Calculated properties

Crystal  Space group  Case  experimental value  Method  Result
orthorhombic hafnium silicate  #65  (010) plane strained biaxially by +2.4%  unstrained HfSiO4 (I41/amd): volume = 10.73 Å³/atom (diffraction)  DFT-PBEsol  volume 10.6 Å³ per atom
Ga2Se3  P61  -  Ga2Se3 (phase not stated): band gap = 2.0 eV  B1WC  calculated band gap 1.90 eV
orthorhombic SnHf2O  #43  4 GPa  -  DFT-PBEsol  density of states within about 0.2 eV of the Fermi level 0.272 states/eV per atom
cubic niobium monocarbide  -  (110) plane strained biaxially by -0.8%  unstrained NbC (Fm-3m): volume = 11.16 Å³/atom (diffraction)  DFT (r2SCAN)  volume 11.1 Å³ per atom